Relaxed structures from a DFT study of interstitial O in ZnS (F-43m)

They can include metastable forms and reference structures, such as a clean host or a free molecule. Learned potentials proposed many of the starting structures, and made any amorphous part.

A periodic cell (OS27Zn27, charge -2), relaxed in r2SCAN with forces of up to 0.22 eV/Å left:
55
Lattice="-8.0852 0 8.0852 0 8.0852 8.0852 -8.0852 8.0852 0" pbc="T T T"
Zn -0.014 0.02 0.013
Zn -2.708 2.702 0.049
Zn -5.418 5.411 0.055
Zn -2.699 0.059 2.703
Zn -0.049 2.701 2.708
Zn -8.052 5.418 2.699
Zn -2.705 5.406 2.706
Zn -5.412 8.063 2.705
S -4.057 4.046 4.062
S -6.757 6.758 4.074
S -9.434 9.431 4.072
Zn -5.414 0.057 5.414
Zn -8.061 2.705 5.411
Zn -5.41 5.41 5.413
Zn -0.051 5.409 5.417
Zn -2.705 8.066 5.412
Zn -10.787 10.787 5.413
Zn -8.106 8.092 5.488
S -9.506 6.689 6.704
S -6.718 9.474 6.722
S -6.759 4.063 6.765
S -4.067 6.758 6.761
S -12.13 9.432 6.764
S -9.435 12.123 6.763
Zn -5.408 2.703 8.064
Zn -2.696 5.416 8.054
Zn -8.099 5.481 8.105
Zn -10.726 8.095 8.102
Zn -5.485 8.09 8.108
Zn -8.103 10.719 8.104
S -12.13 12.14 9.259
S -9.44 4.056 9.442
S -12.133 6.75 9.444
S -14.834 9.441 9.449
S -4.067 9.431 9.438
S -6.761 12.123 9.439
S -9.441 14.836 9.444
S -6.696 6.685 9.514
S -9.487 9.478 9.494
Zn -8.097 8.092 10.729
Zn -5.41 10.788 10.788
Zn -10.971 10.989 10.975
Zn -13.284 13.297 10.985
S -9.442 6.75 12.138
S -12.141 9.267 12.141
S -6.76 9.434 12.133
O -12.126 12.147 12.133
S -9.255 12.144 12.134
S -12.141 15.022 12.145
S -15.011 12.136 12.152
Zn -13.28 10.998 13.284
Zn -10.983 13.302 13.291
S -9.447 9.443 14.836
S -14.839 14.833 14.843
S -12.15 12.141 15.016

A periodic cell (OS27Zn27), relaxed in r2SCAN with forces of up to 0.50 eV/Å left:
55
Lattice="-8.0852 0 8.0852 0 8.0852 8.0852 -8.0852 8.0852 0" pbc="T T T"
Zn -2.739 2.718 0.026
Zn -5.409 5.406 0.012
Zn -5.411 2.713 2.734
Zn -2.689 5.391 2.719
Zn -5.399 8.074 2.711
Zn -8.099 10.776 2.731
S -4.041 4.037 4.066
S -6.742 6.714 4.059
S -9.453 9.408 4.06
Zn -8.125 2.693 5.448
Zn -10.689 5.299 5.398
Zn -5.399 5.377 5.412
Zn -8.092 8.07 5.4
Zn -2.692 8.073 5.411
Zn -10.777 10.784 5.402
Zn -5.384 10.77 5.397
Zn -5.648 0.209 5.675
S -9.428 6.702 6.749
S -6.729 9.406 6.74
S -9.396 12.103 6.722
S -6.743 4.018 6.766
S -4.038 6.709 6.755
S -12.096 9.412 6.768
Zn -8.088 5.377 8.114
Zn -10.771 8.047 8.115
Zn -5.385 8.068 8.094
Zn -13.509 10.708 8.074
Zn -8.079 10.761 8.089
Zn -10.767 13.427 8.057
Zn -8.21 16.167 8.21
S -12.068 11.97 9.342
S -6.703 6.694 9.445
S -9.379 9.36 9.438
S -6.737 12.108 9.438
S -9.443 4.027 9.458
S -12.132 6.718 9.459
S -14.856 9.408 9.469
S -4.077 9.437 9.461
S -9.505 14.758 9.5
Zn -13.468 13.271 10.601
Zn -8.032 8.044 10.831
Zn -2.726 8.109 10.785
Zn -10.745 10.697 10.772
Zn -8.073 13.448 10.793
S -11.955 14.501 11.894
S -12.124 9.405 12.144
S -14.806 12.105 12.121
S -9.403 12.051 12.107
S -9.421 6.722 12.157
S -6.791 9.489 12.159
O -13.291 14.858 12.733
Zn -16.11 13.498 13.478
S -12.14 12.142 14.828
S -9.475 9.428 14.876
S -14.966 14.832 14.994

A periodic cell (OS27Zn27, charge +2), relaxed in r2SCAN with forces of up to 0.41 eV/Å left:
55
Lattice="-8.0852 0 8.0852 0 8.0852 8.0852 -8.0852 8.0852 0" pbc="T T T"
Zn -5.389 2.706 2.703
Zn -8.076 5.391 2.702
Zn -2.705 5.372 2.703
Zn -5.399 8.076 2.708
Zn -8.182 10.642 2.664
S -4.039 4.013 4.06
S -6.744 6.716 4.058
S -9.484 9.342 4.083
Zn -5.397 5.376 5.393
Zn -8.033 8.102 5.422
Zn -2.703 8.075 5.382
Zn -10.769 10.79 5.412
Zn -5.467 0.132 5.532
Zn -10.569 5.375 5.627
S -6.754 4.012 6.746
S -4.048 6.709 6.729
S -9.416 12.113 6.742
S -12.084 9.421 6.8
S -6.708 9.453 6.754
S -9.308 6.788 6.882
Zn -5.442 2.655 8.081
Zn -2.725 5.35 8.054
Zn -13.464 5.397 8.09
Zn -5.384 8.081 8.057
Zn -8.077 10.789 8.099
Zn -2.702 10.768 8.076
Zn -8.114 16.105 8.065
Zn -8.049 5.356 8.162
Zn -10.745 8.1 8.185
S -9.445 3.989 9.447
S -14.85 9.349 9.41
S -4.063 9.422 9.423
S -12.136 12.037 9.379
S -6.725 12.123 9.439
S -9.47 14.759 9.433
S -12.129 6.718 9.45
S -6.726 6.755 9.454
S -9.409 9.458 9.498
Zn -5.652 5.105 10.556
Zn -2.687 8.109 10.696
Zn -8.098 8.078 10.819
Zn -10.805 10.803 10.83
S -9.441 6.703 12.129
S -12.139 9.412 12.133
S -6.737 9.428 12.145
S -14.968 11.953 12.089
O -12.746 13.746 12.111
S -9.445 12.155 12.158
S -11.873 15.019 12.451
Zn -8.084 5.348 13.429
Zn -13.463 10.826 13.441
Zn -8.115 10.779 13.481
S -9.44 9.392 14.824
S -12.111 12.12 14.828
S -14.822 14.773 14.794

A periodic cell (OS27Zn27, charge +2, atomic moments summing to 1.5 μB), relaxed in r2SCAN with forces of up to 0.58 eV/Å left:
55
Lattice="-8.0852 0 8.0852 0 8.0852 8.0852 -8.0852 8.0852 0" pbc="T T T"
Zn -5.393 5.383 0.026
Zn -2.589 0.059 2.579
Zn -0.075 2.607 2.655
Zn -5.387 2.702 2.706
Zn -8.073 5.387 2.7
Zn -2.705 5.373 2.702
Zn -5.405 8.074 2.702
S -4.044 4.017 4.058
S -6.746 6.712 4.053
S -9.454 9.394 4.084
Zn -5.399 5.376 5.392
Zn -8.048 8.088 5.399
Zn -2.706 8.071 5.388
Zn -10.767 10.813 5.412
Zn -5.407 10.77 5.365
Zn -5.494 0.186 5.629
Zn -10.579 5.202 5.638
S -6.756 4.01 6.741
S -4.052 6.706 6.731
S -9.404 12.119 6.744
S -9.394 6.756 6.81
S -6.732 9.421 6.754
S -12.08 9.479 6.832
Zn -2.709 5.368 8.048
Zn -5.434 2.689 8.111
Zn -8.077 5.34 8.118
Zn -5.386 8.066 8.058
Zn -2.714 10.73 8.086
Zn -8.085 10.777 8.098
Zn -8.099 16.12 8.066
Zn -10.779 8.091 8.172
S -9.466 3.997 9.423
S -6.747 6.727 9.433
S -14.849 9.373 9.418
S -4.069 9.39 9.445
S -12.115 12.072 9.4
S -6.738 12.106 9.447
S -9.441 14.764 9.419
S -12.136 6.711 9.45
S -9.411 9.425 9.478
Zn -5.627 5.114 10.572
Zn -8.101 8.061 10.814
Zn -10.806 10.76 10.802
S -9.445 6.704 12.133
S -12.141 9.402 12.133
S -6.717 9.398 12.137
S -14.937 11.986 12.105
S -9.438 12.11 12.131
O -12.702 13.883 12.121
S -11.851 15.157 12.446
Zn -8.083 5.366 13.439
Zn -8.096 10.752 13.479
S -9.439 9.394 14.822
S -12.152 12.079 14.846
S -14.817 14.773 14.812

A periodic cell (OS27Zn27, charge -1, atomic moments summing to 0.8 μB), relaxed in r2SCAN with forces of up to 0.13 eV/Å left:
55
Lattice="-8.0852 0 8.0852 0 8.0852 8.0852 -8.0852 8.0852 0" pbc="T T T"
Zn -0.012 0.022 0.014
Zn -2.696 2.703 0.034
Zn -5.424 5.417 0.045
Zn -2.693 0.073 2.699
Zn -5.404 2.709 2.705
Zn -0.03 2.702 2.698
Zn -8.074 5.415 2.692
Zn -2.704 5.397 2.705
Zn -5.423 8.033 2.696
S -4.054 4.045 4.059
S -6.767 6.736 4.075
S -9.43 9.45 4.067
Zn -5.418 0.073 5.419
Zn -8.077 2.703 5.414
Zn -2.703 2.708 5.407
Zn -5.405 5.398 5.407
Zn -0.04 5.417 5.427
Zn -2.693 8.034 5.424
Zn -8.106 8.1 5.459
S -9.49 6.71 6.71
S -6.711 9.482 6.717
S -6.759 4.06 6.762
S -4.069 6.736 6.77
S -12.131 9.448 6.765
S -9.439 12.131 6.76
Zn -5.412 2.702 8.077
Zn -2.686 5.416 8.074
Zn -8.097 5.478 8.101
Zn -10.743 8.1 8.095
Zn -5.454 8.099 8.11
Zn -8.099 10.752 8.101
S -12.13 12.14 9.314
S -9.435 4.059 9.439
S -12.125 6.739 9.434
S -4.061 9.45 9.437
S -6.757 12.132 9.444
S -9.442 14.842 9.447
S -6.703 6.707 9.499
S -14.829 9.434 9.452
S -9.485 9.483 9.489
Zn -8.093 8.099 10.747
Zn -10.962 10.914 10.96
Zn -13.315 13.361 10.966
S -9.432 6.737 12.13
S -12.143 9.24 12.146
S -6.762 9.45 12.134
O -12.145 12.101 12.141
S -9.318 12.14 12.134
S -12.14 15.022 12.144
S -14.967 12.14 12.155
Zn -13.324 10.918 13.328
Zn -10.97 13.36 13.317
S -9.449 9.436 14.833
S -14.836 14.841 14.842
S -12.149 12.143 14.973

A periodic cell (OS27Zn27, charge +1, atomic moments summing to 0.7 μB), relaxed in r2SCAN with forces of up to 0.34 eV/Å left:
55
Lattice="-8.0852 0 8.0852 0 8.0852 8.0852 -8.0852 8.0852 0" pbc="T T T"
Zn -5.389 5.386 0.028
Zn -5.39 2.713 2.694
Zn -8.09 5.397 2.709
Zn -2.709 5.372 2.709
Zn -5.396 8.074 2.709
Zn -8.156 10.667 2.655
S -4.045 4.012 4.055
S -6.746 6.719 4.053
S -9.464 9.37 4.074
Zn -0.017 5.343 5.336
Zn -2.677 2.721 5.396
Zn -5.396 5.382 5.385
Zn -8.047 8.088 5.409
Zn -2.708 8.076 5.393
Zn -5.403 10.777 5.377
Zn -5.537 0.182 5.623
Zn -10.576 5.272 5.664
S -6.736 4.017 6.744
S -4.061 6.715 6.732
S -9.417 12.108 6.746
S -12.078 9.443 6.799
S -6.737 9.427 6.758
S -9.344 6.763 6.859
Zn -2.735 5.356 8.035
Zn -5.442 2.653 8.089
Zn -5.38 8.083 8.06
Zn -8.086 10.78 8.102
Zn -8.114 16.104 8.059
Zn -8.049 5.345 8.152
Zn -10.764 8.084 8.183
S -9.45 4.003 9.445
S -14.851 9.346 9.413
S -4.06 9.439 9.414
S -12.126 12.044 9.384
S -9.467 14.761 9.414
S -12.131 6.714 9.454
S -6.712 6.736 9.454
S -9.412 9.436 9.486
S -6.751 12.127 9.453
Zn -5.62 5.097 10.574
Zn -2.641 8.159 10.643
Zn -8.107 8.056 10.807
Zn -10.807 10.766 10.816
S -9.448 6.712 12.133
S -12.139 9.412 12.14
S -6.726 9.409 12.132
S -14.94 11.972 12.108
O -12.658 13.831 12.097
S -9.453 12.128 12.151
S -11.835 15.102 12.431
Zn -8.098 10.775 13.491
S -9.435 9.397 14.818
S -12.141 12.104 14.841
S -14.829 14.749 14.8
Zn -10.773 10.768 16.16

A periodic cell (OS27Zn27, charge +1, atomic moments summing to 0.7 μB), relaxed in r2SCAN with forces of up to 0.52 eV/Å left:
55
Lattice="-8.0852 0 8.0852 0 8.0852 8.0852 -8.0852 8.0852 0" pbc="T T T"
Zn -0.012 0.01 0.003
Zn -5.385 5.408 0.025
Zn -0.171 2.543 2.538
Zn -5.388 2.709 2.693
Zn -8.083 5.399 2.694
Zn -2.718 5.408 2.692
Zn -5.39 8.067 2.696
S -4.041 4.055 4.033
S -6.737 6.735 4.044
S -9.463 9.394 4.063
Zn -5.368 0.101 5.407
Zn -8.087 2.714 5.392
Zn -2.683 2.748 5.38
Zn -10.758 5.405 5.393
Zn -5.389 5.399 5.387
Zn -8.087 8.061 5.395
Zn -2.696 8.091 5.405
Zn -5.219 10.62 5.565
S -6.744 4.06 6.735
S -4.033 6.727 6.74
S -9.369 12.183 6.681
S -9.448 6.753 6.753
S -6.751 9.393 6.773
S -12.106 9.509 6.76
Zn -10.776 2.697 8.084
Zn -5.401 2.752 8.093
Zn -8.091 5.405 8.06
Zn -10.779 8.136 8.084
Zn -5.363 8.086 8.085
Zn -8.071 10.831 8.077
Zn -10.778 13.469 8.085
S -9.442 4.064 9.426
S -12.112 6.759 9.421
S -6.789 6.802 9.392
S -14.804 9.411 9.413
S -4.037 9.438 9.431
S -9.452 9.508 9.414
S -6.726 12.141 9.434
S -9.431 14.814 9.425
S -12.179 12.18 9.487
Zn -5.293 5.693 10.688
Zn -2.691 8.087 10.759
Zn -8.099 8.184 10.753
Zn -10.785 10.836 10.792
S -9.464 6.809 12.07
S -12.098 9.408 12.111
S -6.739 9.459 12.129
S -9.429 12.145 12.138
O -14.785 13.156 12.123
S -14.866 11.572 12.183
S -12.085 14.894 12.183
Zn -8.163 5.698 13.558
S -9.43 9.436 14.821
S -12.115 12.149 14.836
S -14.763 14.894 14.862

A periodic cell (OS27Zn27, charge +1, atomic moments summing to 0.7 μB), relaxed in r2SCAN with forces of up to 0.22 eV/Å left:
55
Lattice="-8.0852 0 8.0852 0 8.0852 8.0852 -8.0852 8.0852 0" pbc="T T T"
Zn -10.726 8.066 2.693
Zn -5.166 2.497 2.855
Zn -8.167 5.522 2.869
S -9.403 9.421 4.036
S -4.023 4.053 4.051
S -6.686 6.761 4.064
Zn -10.711 5.416 5.337
Zn -5.386 5.387 5.417
Zn -8.041 8.125 5.403
Zn -10.756 10.771 5.374
S -6.732 4.016 6.721
S -9.394 6.741 6.713
S -4.026 6.725 6.743
S -12.116 9.421 6.705
S -9.428 12.122 6.735
S -6.705 9.453 6.773
Zn -13.179 5.556 7.862
Zn -10.774 8.077 8.038
Zn -8.257 10.619 8.009
Zn -10.745 2.691 8.067
Zn -5.378 2.687 8.064
Zn -8.074 5.379 8.066
Zn -16.127 8.087 8.08
Zn -5.388 8.057 8.091
Zn -10.785 13.467 8.089
O -5.708 12.163 9.049
S -9.415 4.028 9.417
S -6.734 6.711 9.426
S -12.075 6.767 9.443
S -14.807 9.43 9.42
S -3.986 9.38 9.407
S -12.121 12.103 9.419
S -9.388 14.793 9.415
S -9.494 9.351 9.46
S -7.102 11.863 9.685
Zn -8.071 2.696 10.765
Zn -10.751 5.379 10.754
Zn -8.1 8.026 10.764
Zn -13.46 8.114 10.756
Zn -10.827 10.755 10.778
Zn -13.456 13.467 10.761
S -9.423 6.699 12.14
S -12.131 9.411 12.146
S -6.745 9.388 12.114
S -14.799 12.113 12.108
S -9.431 12.078 12.116
S -12.1 14.813 12.102
Zn -16.14 13.446 13.45
Zn -10.768 8.074 13.469
Zn -13.465 10.799 13.467
Zn -8.085 10.762 13.487
Zn -13.443 16.145 13.461
S -12.009 12.106 14.724
S -9.407 9.391 14.82
S -14.797 14.788 14.811

A periodic cell (OS27Zn27), relaxed in r2SCAN with forces of up to 0.46 eV/Å left:
55
Lattice="-8.0852 0 8.0852 0 8.0852 8.0852 -8.0852 8.0852 0" pbc="T T T"
Zn -2.703 2.704 0.008
Zn -2.704 0.006 2.709
Zn -5.387 2.708 2.699
Zn -8.091 5.427 2.713
Zn -8.086 10.79 2.711
S -4.025 4.046 4.038
S -6.711 6.742 4.038
S -9.432 9.426 4.053
Zn -2.688 2.705 5.393
Zn -5.381 5.391 5.389
Zn -0.031 5.431 5.404
Zn -13.479 8.091 5.402
Zn -8.08 8.069 5.373
Zn -5.526 10.802 5.536
S -6.703 3.992 6.714
S -9.383 6.63 6.67
S -4.026 6.741 6.719
S -12.103 9.417 6.739
S -6.821 9.391 6.834
S -9.454 12.151 6.757
Zn -10.758 7.964 7.933
Zn -8.086 0.023 8.097
Zn -8.054 5.327 8.066
Zn -13.475 5.438 8.132
Zn -2.709 5.428 8.1
Zn -5.364 8.065 8.088
Zn -13.46 10.762 8.1
Zn -8.111 10.852 8.121
S -9.213 9.127 9.234
S -9.43 4.037 9.44
S -6.657 6.626 9.396
S -12.102 6.778 9.441
S -14.82 9.441 9.449
S -4.048 9.431 9.442
S -12.151 12.153 9.428
S -9.436 14.838 9.446
S -6.743 12.154 9.462
O -10.336 9.389 10.378
Zn -10.767 5.415 10.775
Zn -7.925 7.96 10.768
Zn -13.441 8.136 10.797
Zn -13.467 13.445 10.826
Zn -11.058 10.998 11.063
S -9.423 6.766 12.114
S -6.727 9.419 12.116
S -12.13 14.815 12.147
S -14.856 12.136 12.172
S -9.42 12.154 12.158
S -12.296 9.467 12.307
Zn -10.78 8.13 13.444
Zn -8.096 10.76 13.464
Zn -10.813 13.446 13.483
S -9.438 9.438 14.833
S -14.828 14.835 14.843
S -12.163 12.138 14.869

A periodic cell (OS27Zn27), relaxed in r2SCAN with forces of up to 0.47 eV/Å left:
55
Lattice="-8.0852 0 8.0852 0 8.0852 8.0852 -8.0852 8.0852 0" pbc="T T T"
Zn -5.335 5.326 0.026
Zn -8.052 8.066 0.026
Zn -2.689 5.338 2.679
Zn -8.059 5.383 2.695
Zn -10.729 8.043 2.753
Zn -5.548 2.698 2.892
S -6.712 6.725 4.05
S -9.406 9.438 4.043
S -4.038 4.002 4.059
Zn -10.734 5.465 5.335
Zn -8.121 2.705 5.449
Zn -5.362 5.382 5.393
Zn -13.486 8.052 5.449
Zn -8.039 8.112 5.386
Zn -2.697 8.068 5.392
Zn -10.771 10.763 5.408
Zn -8.076 13.456 5.417
S -6.715 4.041 6.743
S -9.39 6.762 6.727
S -4.032 6.72 6.756
S -12.116 9.41 6.755
S -6.695 9.434 6.757
S -9.421 12.094 6.765
Zn -10.546 2.943 7.867
Zn -8.024 5.439 8.071
Zn -5.435 8.014 8.085
Zn -10.761 8.072 8.094
Zn -13.461 10.778 8.09
Zn -8.066 10.761 8.113
Zn -10.767 13.462 8.099
O -3.826 10.609 9.118
S -9.315 4.113 9.431
S -12.102 6.708 9.44
S -14.793 9.416 9.443
S -12.114 12.112 9.45
S -9.416 14.806 9.447
S -6.74 6.718 9.489
S -9.42 9.41 9.453
S -6.72 12.092 9.464
S -4.323 9.202 9.735
Zn -13.447 8.066 10.782
Zn -8.117 8.056 10.825
Zn -16.139 10.785 10.768
Zn -10.761 10.776 10.794
Zn -13.471 13.444 10.804
S -12.109 9.416 12.133
S -9.411 12.128 12.132
S -12.15 14.829 12.131
S -9.45 6.684 12.157
S -14.813 12.104 12.153
S -6.835 9.37 12.258
Zn -13.432 10.787 13.483
S -12.086 12.222 14.71
S -9.425 9.391 14.846
S -14.809 14.766 14.876

A periodic cell (OS27Zn27, charge +2), relaxed in r2SCAN with forces of up to 0.53 eV/Å left:
55
Lattice="-8.0852 0 8.0852 0 8.0852 8.0852 -8.0852 8.0852 0" pbc="T T T"
Zn -0.014 0.009 0.008
Zn -0.155 2.564 2.556
Zn -5.382 2.715 2.69
Zn -8.083 5.408 2.694
Zn -2.711 5.399 2.688
Zn -5.386 8.075 2.691
S -4.041 4.058 4.036
S -6.732 6.742 4.041
S -9.463 9.387 4.064
Zn -5.375 0.094 5.401
Zn -8.089 2.716 5.393
Zn -2.679 2.749 5.373
Zn -10.765 5.404 5.395
Zn -5.389 5.407 5.39
Zn -8.088 8.066 5.395
Zn -2.696 8.094 5.411
Zn -5.24 10.646 5.547
S -6.743 4.058 6.737
S -4.028 6.724 6.739
S -9.373 12.176 6.68
S -9.446 6.748 6.755
S -6.755 9.386 6.774
S -12.11 9.5 6.755
Zn -5.399 2.758 8.1
Zn -13.469 5.401 8.1
Zn -8.088 5.402 8.069
Zn -10.783 8.135 8.084
Zn -5.36 8.082 8.082
Zn -8.068 10.836 8.07
Zn -2.694 10.769 8.088
Zn -10.771 13.477 8.082
S -9.444 4.052 9.416
S -12.114 6.75 9.421
S -6.792 6.805 9.389
S -14.8 9.41 9.412
S -4.041 9.432 9.436
S -9.45 9.501 9.413
S -6.727 12.141 9.434
S -9.431 14.812 9.425
S -12.164 12.183 9.476
Zn -5.301 5.685 10.697
Zn -2.69 8.083 10.761
Zn -8.098 8.179 10.762
Zn -10.791 10.841 10.792
S -9.478 6.808 12.065
S -12.099 9.403 12.11
S -6.736 9.462 12.124
S -9.431 12.145 12.135
O -14.794 13.176 12.126
S -14.876 11.58 12.188
S -12.081 14.891 12.187
Zn -8.16 5.7 13.554
S -9.426 9.44 14.822
S -12.108 12.134 14.84
S -14.758 14.895 14.872

A periodic cell (OS27Zn27, charge +2), relaxed in r2SCAN with forces of up to 0.66 eV/Å left:
55
Lattice="-8.0852 0 8.0852 0 8.0852 8.0852 -8.0852 8.0852 0" pbc="T T T"
Zn -2.647 2.556 0.148
Zn -5.545 5.466 0.158
Zn -5.388 2.666 2.736
Zn -8.063 5.434 2.685
Zn -10.729 8.095 2.691
S -4.03 4.023 4.032
S -6.69 6.759 4.006
S -9.389 9.456 4.004
Zn -10.516 5.667 5.13
Zn -7.989 8.171 5.34
Zn -8.062 2.724 5.381
Zn -2.676 2.696 5.371
Zn -5.369 5.411 5.364
Zn -13.45 8.075 5.389
S -6.711 4.053 6.71
O -11.548 5.091 6.655
S -4.023 6.739 6.718
S -9.292 6.857 6.694
S -12.107 9.42 6.71
S -6.691 9.461 6.749
S -9.419 12.114 6.721
Zn -8.081 5.412 8.031
Zn -10.773 8.068 8.035
Zn -8.075 0.032 8.058
Zn -5.366 2.712 8.05
Zn -2.669 5.411 8.059
Zn -5.388 8.066 8.073
Zn -8.108 10.77 8.077
S -9.431 4.052 9.391
S -12.11 6.724 9.422
S -6.747 6.723 9.41
S -14.793 9.444 9.395
S -9.441 9.397 9.417
S -12.103 12.134 9.393
S -9.401 14.832 9.402
S -4.064 9.361 9.481
S -6.774 12.066 9.481
Zn -8.069 2.725 10.731
Zn -5.373 5.405 10.725
Zn -13.438 8.118 10.748
Zn -10.759 10.81 10.73
Zn -10.779 5.388 10.774
Zn -8.081 8.086 10.768
S -12.128 14.861 12.044
S -9.431 6.724 12.116
S -6.747 9.394 12.149
S -12.093 9.455 12.101
S -14.807 12.146 12.085
S -9.373 12.123 12.064
Zn -13.514 10.765 13.382
Zn -8.086 5.391 13.459
Zn -10.772 8.096 13.454
S -9.436 9.451 14.796
S -14.819 14.802 14.811
S -12.363 11.862 15.113

A periodic cell (OS27Zn27, charge +2), relaxed in r2SCAN with forces of up to 0.62 eV/Å left:
55
Lattice="-8.0852 0 8.0852 0 8.0852 8.0852 -8.0852 8.0852 0" pbc="T T T"
Zn -8.084 8.092 0.04
Zn -2.75 0.066 2.75
Zn -0.012 2.711 2.716
Zn -5.416 8.094 2.705
Zn -5.307 2.654 2.779
Zn -8.328 5.682 2.94
S -4.065 4.079 4.074
S -6.746 6.819 4.15
S -9.466 9.471 4.085
Zn -5.414 0.053 5.42
Zn -8.091 2.747 5.433
Zn -2.718 2.741 5.424
Zn -10.788 5.449 5.408
Zn -5.417 5.426 5.436
Zn -8.132 8.132 5.428
S -6.723 9.414 6.731
S -6.756 4.07 6.779
S -4.042 6.749 6.751
S -9.461 6.768 6.78
S -12.149 9.468 6.775
S -9.452 12.163 6.772
Zn -13.306 5.532 7.93
Zn -8.155 10.709 7.975
Zn -10.752 2.696 8.099
Zn -5.413 2.728 8.119
Zn -8.104 5.431 8.116
Zn -2.726 5.427 8.126
Zn -10.79 8.137 8.12
Zn -5.395 8.084 8.098
S -6.482 11.867 9.168
S -9.438 4.044 9.449
S -4.048 9.437 9.426
S -12.113 6.749 9.461
S -6.752 6.761 9.46
S -14.837 9.438 9.463
S -9.434 9.473 9.466
S -12.154 12.155 9.464
S -9.544 14.925 9.456
O -7.032 13.279 9.646
Zn -10.774 5.401 10.795
Zn -5.408 5.431 10.811
Zn -8.094 8.116 10.803
Zn -10.806 10.831 10.796
S -9.434 6.746 12.141
S -12.123 9.425 12.12
S -14.829 12.129 12.143
S -6.761 9.47 12.15
S -9.471 12.151 12.179
S -12.163 14.856 12.171
Zn -8.091 5.401 13.476
Zn -10.784 8.108 13.486
Zn -13.48 10.781 13.455
S -9.417 9.424 14.83
S -12.093 12.095 14.799
S -14.841 14.833 14.823

A periodic cell (OS27Zn27, charge +1, atomic moments summing to 0.7 μB), relaxed in r2SCAN with forces of up to 0.25 eV/Å left:
55
Lattice="-8.0852 0 8.0852 0 8.0852 8.0852 -8.0852 8.0852 0" pbc="T T T"
Zn -2.72 0.005 2.72
Zn -8.091 5.396 2.695
S -4.028 3.986 4.008
S -6.751 6.755 4.028
S -9.425 9.425 4.023
Zn -5.539 5.233 5.209
Zn -8.085 2.719 5.391
Zn -0.011 5.412 5.408
Zn -8.114 8.089 5.393
Zn -10.786 10.738 5.384
S -3.921 6.231 6.602
S -9.453 6.743 6.73
S -12.14 9.42 6.74
S -6.807 9.489 6.705
S -9.413 12.07 6.719
S -6.751 4.03 6.752
O -4.128 7.769 6.801
Zn -10.804 2.764 8.11
Zn -8.103 5.42 8.069
Zn -16.158 8.089 8.081
Zn -10.792 8.09 8.09
Zn -13.479 10.767 8.082
Zn -8.117 10.767 8.117
Zn -5.413 13.471 8.091
Zn -5.54 8.368 8.22
Zn -10.611 13.333 8.22
S -9.433 4.088 9.448
S -12.154 6.738 9.426
S -6.722 6.761 9.399
S -14.844 9.44 9.434
S -12.151 12.125 9.436
S -6.757 12.112 9.443
S -9.43 14.843 9.448
S -9.452 9.414 9.46
S -4.019 9.486 9.483
Zn -13.485 8.092 10.748
Zn -8.1 2.725 10.772
Zn -10.811 5.422 10.778
Zn -5.396 5.426 10.78
Zn -8.101 8.066 10.788
Zn -10.793 10.809 10.767
Zn -5.426 10.774 10.794
S -6.769 9.418 12.134
S -12.19 9.497 12.084
S -9.441 12.126 12.126
S -14.852 12.17 12.111
S -12.137 14.823 12.138
S -9.487 6.756 12.173
Zn -10.619 8.438 13.295
Zn -5.406 8.091 13.477
Zn -13.523 10.838 13.476
Zn -10.796 13.474 13.477
S -12.151 12.133 14.824
S -14.829 14.824 14.832
S -9.411 9.498 14.874

A periodic cell (OS27Zn27), relaxed in r2SCAN with forces of up to 0.52 eV/Å left:
55
Lattice="-8.0852 0 8.0852 0 8.0852 8.0852 -8.0852 8.0852 0" pbc="T T T"
Zn -2.733 0.053 2.727
Zn -5.407 2.711 2.711
Zn -2.701 5.393 2.708
Zn -5.405 8.074 2.704
Zn -8.095 10.801 2.736
S -4.051 4.037 4.056
S -6.748 6.712 4.051
S -9.446 9.432 4.07
Zn -2.706 2.708 5.406
Zn -5.404 5.377 5.406
Zn -8.088 8.075 5.394
Zn -2.701 8.075 5.407
Zn -5.67 0.193 5.674
S -9.429 6.701 6.728
S -6.726 9.417 6.73
S -9.412 12.108 6.73
S -6.749 4.013 6.755
S -4.045 6.711 6.751
S -12.118 9.431 6.765
Zn -8.092 5.378 8.1
Zn -10.79 8.046 8.081
Zn -5.391 8.075 8.088
Zn -13.519 10.722 8.086
Zn -8.082 10.761 8.083
Zn -2.736 10.808 8.096
Zn -10.78 13.434 8.066
Zn -0.146 8.084 8.231
S -12.139 6.724 9.443
S -6.716 6.699 9.436
S -9.4 9.362 9.412
S -4.071 9.438 9.447
S -12.083 11.989 9.357
S -6.731 12.11 9.419
S -9.446 4.035 9.451
S -14.866 9.417 9.476
S -9.527 14.76 9.528
Zn -13.459 13.318 10.622
Zn -8.067 8.044 10.801
Zn -10.755 10.695 10.761
Zn -8.068 13.438 10.783
S -11.927 14.497 11.923
S -9.435 6.724 12.146
S -12.131 9.406 12.135
S -6.766 9.444 12.128
S -9.363 12.002 12.092
S -14.805 12.14 12.127
O -13.106 14.753 13.014
Zn -8.091 10.732 13.522
Zn -13.468 10.787 13.469
Zn -10.63 13.334 13.464
Zn -16.136 13.503 13.488
S -12.128 12.146 14.809
S -9.476 9.421 14.871
S -15 14.834 15.007
Zn -13.489 13.502 16.148
